Calculated properties

Formula	Symmetry	System	Functional	Remark	Result	experiment
cubic zirconium carbide	-	-	DFT-PBEsol	-	V/N 12.7 Å³/atom	volume = 12.98 Å³/atom (298 K, diffraction)
Cu₂InAlO₄	P2/m	-	SevenNet-0+D3(BJ) (machine-learned potential)	-	formation energy from the elements -1.59 eV/atom	-
WMo₃N₂	C2/m	-	r2SCAN+rVV10	-	formation energy from the elements -0.34 eV/atom	-
CdZnTe₂	I4̄2d	-	bond-order (force field)	-	polycrystalline shear modulus in the Voigt-Reuss-Hill approximation 20.36 GPa; isotropic Young's modulus in the Voigt–Reuss–Hill (VRH) scheme 53.07 GPa; ΔE relative to P3m1 -15.12 meV atom⁻¹; Hill-averaged Poisson ratio 0.303; longitudinal sound velocity vl (polycrystalline) 3.499 km/s; vt (polycrystal) 1.859 km/s	-
K2PtC2	P-3m1	-	GLLB-SC	doubtful	hole effective mass mh* harmonically averaged over directions 0.588 m_e	-
hexagonal-diamond germanium	-	-0.75% isotropic strain within the (0001) plane	DFT-r2SCAN	without LO-TO splitting	ω_max(Γ) 304 1/cm	unstrained Ge (4-layer polytype, P63/mmc): highest zone-centre phonon = 299 cm⁻¹ (powder, Raman)
SnBiSbTe₄	-	isolated sheet, +3% in-plane biaxial strain	PBE0@PBE	-	E_vac − E_CBM 4.45 eV	-
zirconium ditelluride	P6₃/mmc	-	rVV10	-	density 5.993 g/cm^3; average nearest-neighbor distance ⟨dNN⟩ 2.956 Å; lattice parameter along the a axis 3.967 Å; cell length c 14.08 Å; shortest Zr–X distance (X any atom) 2.956 Å	ZrTe2 (P-3m1): density = 6.38 g/cm³
HfS2	P63mc	-	PBE+D3(BJ)	-	density 6.154 g/cm^3; average nearest-neighbor distance ⟨dNN⟩ 2.536 Å; lattice parameter along the a axis 3.601 Å; average Hf-site bond length (6 nearest neighbors) 2.536 Å	HfS2 (P-3m1): density = 6.03 g/cm³
WMo₃S₈	Pmm2	-	DFT-r2SCAN	-	hole effective mass mh* harmonically averaged over directions 0.729 m_e	-
PdCo₂NiO₄	P2/m	-2.25% isotropic strain within the (100) plane	DFT-PBE	-	E_strain 12.83 meV atom⁻¹; mean in-plane normal stress in the tension-positive convention -8.888 GPa	-
BaYAs	I4/mmm	-2% biaxial strain in the (110) plane	PET-OMAD-S (machine-learned potential)	-	V/N 26.5 Å³/atom	-